r²SCAN+U predicts that Hg1 Mn2 Ni1 O6 (R3) has an energy of formation of -1.41 eV per atom.

r²SCAN predicts that C2 N7 Na5 (I4/mmm) has an energy of formation of -0.45 eV per atom.

r²SCAN predicts that C2 Hf3 Zr2 (P3m1) has an energy of formation of -0.64 eV per atom.

r²SCAN+U predicts that La2 Np1 O4 S1 (R-3m) has an energy of formation of -3.55 eV per atom.

r²SCAN gives C2 Li4 Lu1 O4 Sc3 (C2/m) an energy of formation of -2.03 eV per atom.

r²SCAN+rVV10 gives Ga3 Mo4 S1 Se10 (P321) (spin-restricted) an energy of formation of -0.74 eV per atom.

r²SCAN+U+rVV10 gives CuTeCl5 (P4/n) an energy of formation of -0.68 eV per atom.

r²SCAN predicts that Be10 O16 Si3 (P-4) has an energy of formation of -2.90 eV per atom.

r²SCAN+rVV10 gives Cu3 Ge2 Li3 Mg2 Si1 (Imm2) an energy of formation of -0.23 eV per atom.

r²SCAN+rVV10 predicts that alpha-Li2IrO3 (C2/m) has an energy of formation of -1.58 eV per atom.

HSE06+D3 gives La1 Na1 Sn3 Te5 (R3m) an energy of formation of -0.80 eV per atom.

HSEsol predicts that BeGa4Se7 (P1) has an energy of formation of -0.72 eV per atom.

r²SCAN+rVV10 gives As2 S1 Sc3 (Immm) an energy of formation of -1.82 eV per atom.

r²SCAN gives Cu1 Ge3 Si1 (P-3m1) an energy of formation of 0.01 eV per atom.

GGA-PBEsol predicts that N3 Nb3 Zr1 (Pm-3m) has an energy of formation of -1.33 eV per atom.

r²SCAN+rVV10 gives Ge1 Hg2 Se4 (I-4) an energy of formation of -0.28 eV per atom.

r²SCAN gives Ir1 Mg2 O6 Tc1 (R3) an energy of formation of -1.92 eV per atom.

r²SCAN gives Nd2 Ni1 O5 Pd1 (P2/m) an energy of formation of -2.42 eV per atom.

Measurements on NbO2 (I41/a) find a formation enthalpy of -796.2 kJ/mol (298 K). r²SCAN+rVV10 predicts that NbO2 (C2/m) has an energy of formation of -2.83 eV per atom.

r²SCAN predicts that Cu1 Ni3 Zn4 (I4/mmm) has an energy of formation of -0.21 eV per atom.

r²SCAN predicts that Cs1 Ni2 P2 (I4/mmm) has an energy of formation of -0.58 eV per atom.

r²SCAN+rVV10 predicts that As1 In1 Se3 (Pnma) has an energy of formation of -0.38 eV per atom.

r²SCAN gives Cu3Ge (I4/mmm) an energy of formation of 0.04 eV per atom.

r²SCAN predicts that Ge1 Sn2 Ta5 (I4/mcm) has an energy of formation of -0.13 eV per atom.

r²SCANh predicts that Nb1 Nd1 O6 Ti1 (Pna2₁) has an energy of formation of -3.41 eV per atom.

r²SCAN gives Cu1 In2 P1 Se2 (I-4m2) an energy of formation of -0.50 eV per atom.

r²SCAN+rVV10 gives (H₃O)NO₃ (hydronium nitrate) (R-3) an energy of formation of -0.73 eV per atom.

r²SCAN predicts that B2 F2 O7 P2 (P-3) has an energy of formation of -2.54 eV per atom.

r²SCAN predicts that Cu13Al2SnS16 (I-42m) has an energy of formation of -0.49 eV per atom.

r²SCAN predicts that Nb1 W3 (Fm-3m) has an energy of formation of -0.06 eV per atom.

As measured, SnSe (Pnma) has a formation enthalpy of -83.27 kJ/mol (298 K, Knudsen effusion mass spectrometry). HSE gives SnSe (tin monoselenide) (Pnnm) an energy of formation of -0.42 eV per atom.

r²SCAN predicts that Li13Ni6Ge5O21F3 (Cm) has an energy of formation of -2.00 eV per atom.